Simulation summary

Formula	Symmetry	Case	Functional	Remark	net magnetic moment μ [μB/atom]	experiment
AgCr₄NiS₈	F4̄3m	-	HSE06	doubtful	0.65	-
MnTe	Cmc2₁	uniaxial [100] strain of +2.4%	optB88-vdW+U	-	0.00	-
CoNi₂Pd	R3m	biaxially strained by -1.2% in the (0001) plane	HSE06	-	1.01	-
BiMnRu₂	Fm3̄m	lattice fixed to that of MnRu₂Sb	LDA	-	1.01	-
Ba₂CoO₂Se₂Zn	P3m1	-	PBEsol	not the ground state	0.37	-
L12 Fe₃Ga	-	-	rSCAN	-	1.80	-
NaFeO6Cl	P312	-	r2SCAN+rVV10	-	0.22	-
AgNi₆Sb	P6̄m2	lattice fixed to that of Ni₆InSb	r²SCAN	-	0.31	-
Ba₂CoO₃	Immm	-	r²SCAN	-	0.25	-
CHf₃N₄V₂	P3m1	-	PBEsol	-	0.09	-
CoPdAg2In	P3m1	+2.4% biaxial strain in the (0001) plane, other dimensions held	PBEsol+SOC	-	0.40	-
MgVO3	Cmcm	-3% uniaxial strain along [001], other dimensions held	PBEsol+U	-	0.20	-
F₆NbV	I4/mmm	-	optB86b-vdW+SOC	-	0.00	-
Al₄CoPtRh₂	R3̄m	-	LDA	-	0.04	-
MnAl2	P6/mmm	-	LDA+SOC	not the ground state	0.60	-
Rh2Ni3	I4/mmm	-	PBEsol+SOC	-	0.62	-
magnesiocoulsonite (MgO₄V₂)	-	under biaxial strain of +3% in the (001) plane, other dimensions fixed	optB88-vdW	not the ground state	0.57	-
Co₂Si	Fm3̄m	biaxially strained by -1% in the (001) plane	r²SCAN	-	0.28	-
CoFe₂Ir₆	P3̄1m	under biaxial strain of +4.5% in the (0001) plane, other dimensions fixed	r²SCAN	-	0.93	-
CaO₄Ru	I4₁/a	biaxially strained by -0.5% in the (001) plane	r²SCAN	-	0.00	-
CoIn₂Sc₃	P4/mmm	biaxially strained by +1.2% in the (110) plane	LDA	-	0.00	-
AgAuNi10	C2/m	-	PBEsol	-	0.46	-
Cu2Sb-type MnAlGe	P4/nmm	+2% uniaxial strain along [001]	HSE06	-	1.19	unstrained MnAlGe (Cu2Sb type, P4/nmm): saturation moment per atom 0.567 μB (spontaneous moment)
inverse Heusler CoFe₂Si	-	biaxially strained by +0.75% in the (001) plane	PBEsol+SOC	-	1.23	unstrained CoFe2Si (inverse Heusler Xa (Hg2CuTi type), F-43m): saturation moment per atom 1.248 μB